[DFT-PBEsol] AlGa₃As₄ (space group P4̄m2, tetragonal), under biaxial strain of +2% in the (001) plane, other dimensions fixed: lowest zone-center optical phonon frequency (negative if imaginary) = 66.06 cm-1
[DFT-PBEsol] AlGa₂N₃ (space group P6₃mc, hexagonal): lowest zone-center optical phonon frequency (negative if imaginary) = 79.80 cm-1, average high-frequency dielectric constant = 5.345, zero-frequency electronic refractive index (directional average) = 2.312
[DFT-PBEsol] Zn₃MgS₄ (space group P3m1, trigonal), +1% (0001) biaxial strain: lowest zone-center optical phonon frequency (negative if imaginary) = 51.02 cm-1
[PET-OMat-S (machine-learned potential)] Al₅Ni₂IrRu (space group Pmm2, orthorhombic): lowest zone-center optical phonon frequency (negative if imaginary) = -143.1 cm-1
[DFT-PBEsol] LiBaF₃ (lithium barium fluoride) (space group Pm3̄m, cubic): lowest zone-center optical phonon frequency (negative if imaginary) = 128.6 cm-1, average high-frequency dielectric constant = 2.683, zero-frequency electronic refractive index (directional average) = 1.638, birefringence n∥ − n⊥ relative to the optic axis = 0.000 [experimental value: refractive index = 1.544 (powder, at 589 nm, grain immersion)]
[DFT-PBEsol] zincblende boron nitride, +1.5% (111) biaxial strain: lowest zone-center optical phonon frequency (negative if imaginary) = 995.6 cm-1, average high-frequency dielectric constant = 4.653, zero-frequency electronic refractive index (directional average) = 2.157, birefringence n∥ − n⊥ relative to the optic axis = -0.025 [experimental value: unstrained BN (F-43m): electronic permittivity = 4.5; unstrained BN (hexagonal layered (hBN), P63/mmc): size of the birefringence = 0.9 (single crystal, at 250 nm, optically negative, imaging spectroscopic ellipsometry); unstrained BN (zincblende, F-43m): refractive index = 2.117 (visible range)]
[DFT-r2SCAN] Hg2SSe (space group P3m1): lowest zone-center optical phonon frequency (negative if imaginary) = 18.42 cm-1
[DFT-PBEsol] CoF2 (space group P42/mnm), +1.6% biaxial strain in the (001) plane, other dimensions held: lowest zone-center optical phonon frequency (negative if imaginary) = 92.05 cm-1
[MEAM (force field)] Co₂Mn (space group P3̄m1, trigonal): lowest zone-center optical phonon frequency (negative if imaginary) = 108.4 cm-1
[DFT-PBEsol] alpha-molybdenum disilicide (space group I4/mmm, tetragonal), pressure: 6 GPa: lowest zone-center optical phonon frequency (negative if imaginary) = 292.9 cm-1
[PET-OMat-S (machine-learned potential)] TiP-type ZrAs (space group P63/mmc): lowest zone-center optical phonon frequency (negative if imaginary) = 87.87 cm-1
[DFT-PBEsol] SrAl2ZrO6 (space group P4/mmm): lowest zone-center optical phonon frequency (negative if imaginary) = -247.0 cm-1
[MACE-MPA-0 (machine-learned potential)] AgNi (space group R3̄m, rhombohedral): lowest zone-center optical phonon frequency (negative if imaginary) = 95.79 cm-1
[MACE-MPA-0+D3(BJ) (machine-learned potential)] Zr₂Hf₃Se₁₀ (space group P3̄m1, trigonal), +1% (0001) biaxial strain: lowest zone-center optical phonon frequency (negative if imaginary) = 12.20 cm-1
[MACE-MPA-0 (machine-learned potential)] ZrPbBi₂O₆ (space group Pmm2, orthorhombic): lowest zone-center optical phonon frequency (negative if imaginary) = -182.3 cm-1
[PET-OMat-S+D3(BJ) (machine-learned potential)] AgCoO₂ (silver cobalt oxide) (space group R3̄m, rhombohedral), +3% [0001]/[112̄0] shear strain: lowest zone-center optical phonon frequency (negative if imaginary) = 93.25 cm-1
[SevenNet-l3i5 (machine-learned potential)] Re₇Mo₃ (space group P3m1, trigonal): lowest zone-center optical phonon frequency (negative if imaginary) = -32.91 cm-1
[rev-vdW-DF2] cubic zirconium nitride, +0.75% uniaxial deformation along [001]: lowest zone-center optical phonon frequency (negative if imaginary) = 473.6 cm-1
[DFT-PBEsol] GaAlP2 (space group R3m), +3% biaxial strain in the (0001) plane: lowest zone-center optical phonon frequency (negative if imaginary) = 91.48 cm-1
[DFT (LDA)] GeSi₃ (space group P3m1, trigonal), -2% (101̄0) biaxial strain: lowest zone-center optical phonon frequency (negative if imaginary) = 76.05 cm-1
[MACE-MPA-0 (machine-learned potential)] AgBiO2 (space group P4mm), on the lattice of AuBiO2 (remark: doubtful: it relaxed to a cell whose proportions differ from the given one's by over 8%): lowest zone-center optical phonon frequency (negative if imaginary) = 79.38 cm-1
[PET-OMat-S (machine-learned potential)] Ta₃Zr₂ (space group R3̄m, rhombohedral): lowest zone-center optical phonon frequency (negative if imaginary) = 31.07 cm-1
[DFT-PBEsol] D022 niobium trialuminide, +2.4% uniaxial deformation along [001]: lowest zone-center optical phonon frequency (negative if imaginary) = 164.1 cm-1
[PET-OMat-S (machine-learned potential)] PtCoSi₂ (space group Pm, monoclinic): lowest zone-center optical phonon frequency (negative if imaginary) = 69.73 cm-1